Simulation summary

According to PBE, ordered Hg0.8Zn0.2S [R3m, no. 160] has a lattice constant a of 4.151 Å, a lattice constant c of 51.20 Å, a density of 6.701 g/cm³, a mean distance to the nearest neighbour of 2.515 Å, a shortest distance from S to its first shell of neighbours of 2.346 Å and a longest distance from S to its first shell of neighbours of 2.582 Å.
At the PBE level, PtCo2Al6 [P4/mmm, no. 123] (at 6 GPa) shows a lattice constant a of 4.125 Å, a lattice constant c of 8.052 Å, a density of 5.755 g/cm³, a mean distance to the nearest neighbour of 2.439 Å, a shortest distance from Al to its first shell of neighbours of 2.427 Å and a longest distance from Al to its first shell of neighbours of 2.917 Å.
At the PBE+U level, KMn2Se2O10 [C2/m, no. 12] shows a lattice constant a of 9.343 Å, a lattice constant b of 6.218 Å, a lattice constant c of 8.566 Å and a β of the conventional cell of 111.6 °.
At the PBE level, C11b HfPd2 (+2.4% biaxial strain in the (001) plane) shows a lattice constant a of 3.510 Å, a lattice constant c of 8.584 Å, a density of 12.29 g/cm³, a mean distance to the nearest neighbour of 2.804 Å, a shortest distance from Pd to its first shell of neighbours of 2.784 Å and a longest distance from Pd to its first shell of neighbours of 2.905 Å. Measurements on unstrained HfPd2 (MoSi2 type, I4/mmm) find a = 3.4 Å.
According to PBE, MnFe3 [C2/m, no. 12] (+1.5% uniaxial strain along [001]) has a lattice constant a of 4.361 Å, a lattice constant b of 2.451 Å, a lattice constant c of 8.331 Å, a density of 8.375 g/cm³, a mean distance to the nearest neighbour of 2.449 Å and a shortest distance from Fe to its first shell of neighbours of 2.448 Å.
At the PBEsol level, AlGe2TaO6 [Fm-3m] (at 5 GPa) shows a lattice constant a of 7.593 Å, a density of 6.816 g/cm³, a mean distance to the nearest neighbour of 2.025 Å, a shortest distance from Al to its first shell of neighbours of 1.847 Å, a longest distance from Al to its first shell of neighbours of 1.847 Å and a change in volume of -2.367 %.
According to PBE, CuAu-type In0.5Ga0.5P (-1% biaxial strain in the (001) plane) has a lattice constant a of 4.002 Å, a lattice constant c of 5.817 Å, a density of 4.394 g/cm³, a mean distance to the nearest neighbour of 2.440 Å, a shortest distance from P to its first shell of neighbours of 2.404 Å and a longest distance from P to its first shell of neighbours of 2.547 Å.
At the PBE level, B2 HfPt [Pm-3m] shows a lattice constant a of 3.335 Å, a density of 16.72 g/cm³ and a mean distance to the nearest neighbour of 2.888 Å. As measured, HfPt (Pm-3m) has a = 3.23 Å (diffraction).
At the PBE level, monoclinic Nb6C5 (+1.2% uniaxial strain along [100]) shows a lattice constant a of 5.561 Å, a lattice constant b of 9.467 Å, a lattice constant c of 5.471 Å, a density of 7.569 g/cm³, a mean distance to the nearest neighbour of 2.147 Å and a shortest distance from C to its first shell of neighbours of 2.119 Å. Experimentally, Nb6C5 (C2/m) has a = 5.447, b = 9.435, c = 5.447 Å (diffraction, on the paper's own axes).
At the PBEsol level, PdAuSn8 [C222, no. 21] shows a lattice constant a of 6.454 Å, a lattice constant b of 11.49 Å, a lattice constant c of 6.487 Å, a density of 8.649 g/cm³, a mean distance to the nearest neighbour of 2.791 Å and a shortest distance from Sn to its first shell of neighbours of 2.779 Å.
At the r2SCAN+D3(BJ) level, Ta2TiMoS8 [Pmm2, no. 25] (-0.5% biaxial strain in the (010) plane) shows a lattice constant a of 3.256 Å, a lattice constant b of 12.20 Å, a lattice constant c of 5.701 Å, a density of 5.589 g/cm³, a mean distance to the nearest neighbour of 2.430 Å and a shortest distance from Ta to its first shell of neighbours of 2.447 Å.
According to PBE+D3(BJ), AlB7N8 [Cmm2, no. 35] (-1.5% uniaxial strain along [100]) has a lattice constant a of 5.109 Å, a lattice constant b of 12.94 Å, a lattice constant c of 4.499 Å, a density of 2.397 g/cm³, a mean distance to the nearest neighbour of 1.463 Å and a shortest distance from Al to its first shell of neighbours of 1.679 Å.
At the rev-vdW-DF2 level, GePbCSn [P3m1, no. 156] shows a lattice constant a of 3.638 Å, a lattice constant c of 16.14 Å, a density of 7.368 g/cm³ and a mean distance to the nearest neighbour of 2.454 Å.
According to PBE, δ-tungsten mononitride [P-6m2, no. 187] (at 10 GPa) has a lattice constant a of 2.840 Å, a lattice constant c of 2.888 Å, a density of 16.29 g/cm³, a mean distance to the nearest neighbour of 2.185 Å and a mean distance from the N site to its 6 nearest neighbours of 2.185 Å. In the lab, WN (hexagonal, P-6m2) at ambient pressure shows a density of 15940 kg/m³, or 15.94 g/cm³. In the lab, WN (simple hexagonal, P-6m2) at ambient pressure shows a = 2.893, c = 2.826 Å (298 K).
At the r2SCAN+D3(BJ) level, ordered W0.75Mo0.25Se0.5Te1.5 [Pm, no. 6] (-4.5% biaxial strain in the (001) plane) shows a lattice constant a of 5.870 Å, a lattice constant b of 3.290 Å, a lattice constant c of 14.44 Å, a density of 9.353 g/cm³, a mean distance to the nearest neighbour of 2.650 Å and a shortest distance from Te to its first shell of neighbours of 2.686 Å.
At the PBE+D3(BJ) level, vanadium(V) oxide arsenate [Pmn21, no. 31] shows a lattice constant a of 3.596 Å, a lattice constant b of 4.673 Å, a lattice constant c of 10.95 Å, a density of 3.717 g/cm³, a mean distance to the nearest neighbour of 1.715 Å and a shortest distance from O to its first shell of neighbours of 1.584 Å.